[r2SCAN, with independent particles] ScSi2 (space group Cmcm): imaginary part of the film's refractive index at 193 nm = 2.57, optical constant n of the film at a wavelength of 193 nm = 1.42, film thickness required to reach an optical density of 3 at 193 nm = 42 nm
[Boltzmann equation in r2SCAN+rVV10] BiScS₃ (space group #161): relative coherence contribution to the lattice thermal conductivity at room temperature (BTE, r2SCAN) = 13.85 %, r2SCAN Boltzmann-transport lattice thermal conductivity anisotropy (highest/lowest direction) at room temperature = 1.25, lattice thermal conductivity along the least conductive direction at room temperature (BTE, r2SCAN) = 2.40 W m-1 K-1, ⟨Γ/ω⟩ (phonon BTE, r2SCAN, 300 K) = 3.41 %, BTE-calculated mean phonon thermal conductivity κph at room temperature using the r²SCAN functional = 2.60 W m-1 K-1
[r2SCAN meta-GGA] Ba₃Ga₃N₅ (space group #15): atomic volume = 17.4 Å³ per atom [measured: volume = 17.38 Å³/atom (293 K, diffraction)]
[Boltzmann equation in r2SCAN+U] CuCrSbO₆ (space group #102) (remark: without scattering by spins): κL,max/κL,min at room temperature from the r²SCAN+U phonon BTE = 1.13, lattice thermal conductivity along the least conductive direction at room temperature (BTE, r2SCAN+U) = 13.61 W m-1 K-1, r2SCAN+U direction-averaged lattice thermal conductivity κL at room temperature = 14.2 W m-1 K-1